Calculated properties

DFT-PBEsol gives Pb2SnTiO6 (Pmm2) an average volume per atom of 13.2 Å³/atom.
DFT-PBEsol predicts that trigonal VWN$_{2}$ (P-3m1) has a density of states within about 0.2 eV of the Fermi energy of 0.486 states/eV per atom and a mean carrier speed at the Fermi energy of 5.062 10⁵ m/s.
DFT (LDA) gives orthorhombic SiCO$_{4}$ (Cmmm) (at 20 GPa) (remark: doubtful) a c-axis length of 2.462 angstrom, an avg. NN distance r$_{NN}$ of 1.625 angstrom and a distance from O to its farthest first-shell neighbor of 1.669 angstrom.
PET-OMAD-S (machine-learned potential) predicts that cubic GeS (germanium monosulfide) (F-43m) (remark: doubtful: it includes the strain energy of another functional's geometry) has a ΔE$_{f}$ of 0.06 eV atom⁻¹. When GeS (orthorhombic, Pnma) is measured, the formation enthalpy is -69 kJ/mol.
DFT (LDA) gives orthorhombic FeIr$_{2}$NbO$_{8}$ (Imm2) a density of states within about 0.4 eV of the Fermi energy of 0.446 states/eV per atom, a spin polarization near E$_{F}$ of -20.46 % and a largest local magnetic moment (spin contribution) of 0.787 Bohr magnetons.
revTPSS predicts that Bi2TiFeO6 (Amm2) has a net magnetic moment μ of 0.40 μ_B/atom.
DFT-PBEsol gives Hf2Ti2CrC5 (R-3m) (-1% biaxial strain in the (0001) plane) an average volume per atom of 10.3 Å³/atom.
DFT (r2SCAN) gives wurtzite zinc sulphide an average volume per atom of 19.6 Å³/atom. Measurements on it find a volume of 19.81 Å³/atom (diffraction).